First-principles data

r2SCAN+U predicts that Ba16Co15CrO48 in P-1 (remark: the magnetic order is undecided) has a net magnetic moment of 0.01 μB per atom. DFT-r2SCAN predicts that Ag2CdGeSe2Te2 in C2 has a net magnetic moment of 0.00 μB per atom. DFT-PBEsol gives Mg31Ru32GeP32 in Cm a net magnetic moment of 0.00 μB per atom. r2SCAN+rVV10 gives BS4Y5 in I4/m a net magnetic moment of 0.00 μB per atom. r2SCANh predicts that Ca32MnTi7N32 in P1 (remark: the magnetic order is undecided) has a net magnetic moment of 0.04 μB per atom. DFT-r2SCAN gives MoZn3 in I4/mmm a net magnetic moment of 0.00 μB per atom. DFT-r2SCAN gives Ru3Sc2W in Cmmm a net magnetic moment of 0.00 μB per atom. r2SCAN+rVV10 predicts that 1T-CrTe2 in P-3m1 (remark: the magnetic order is undecided) has a net magnetic moment of 0.85 μB per atom. Experiment gives CrTe2 (P-3m1) a saturation moment per atom of 0.7 μB (magnetisation). r2SCAN+D4 gives S3V in P2_1/m a net magnetic moment of 0.00 μB per atom. r2SCAN+rVV10 predicts that Rh2Y2Zn in Immm has a net magnetic moment of 0.00 μB per atom. r2SCAN+rVV10 predicts that InScTe3 in R3m has a net magnetic moment of 0.00 μB per atom. r2SCAN+rVV10 predicts that Bi2NiO6 in P321 has a net magnetic moment of 0.00 μB per atom.